Q: What does SOGGA give for KBaP (#216) (remark: doubtful)?
A: The static dielectric constant is 10.7.

Task: estimate the DFT (PBEsol) result for LiBGeO₄ (#82) (+1% (110) biaxial strain, out-of-plane dimension fixed).
Answer: static dielectric constant 6.7
As measured, unstrained LiBGeO4 (I-4) has a static permittivity of 6.28 (polycrystal, 97% dense, Hakki-Coleman microwave resonator).

Q: What does DFT (PBEsol) give for double perovskite Ba₂CdWO₆ (at 6 GPa)?
A: The static dielectric constant is 32.6.

Task: estimate the DFT (PBEsol) result for Cs₂PbCl₄ (#12).
Answer: static dielectric constant 11.8

Task: estimate the DFT (PBEsol) result for Rb₂InH₅ (#123).
Answer: static dielectric constant 10.9

Q: What does DFT (PBEsol) give for NaLaHf2O6 (R3)?
A: The static dielectric constant is 38.5.

Task: estimate the DFT (PBEsol) result for MgCu₂SiSSe₃ (#8) (remark: doubtful).
Answer: static dielectric constant 10.4

Task: estimate the DFT (PBEsol) result for CsPCl₆ (#216).
Answer: static dielectric constant 4.1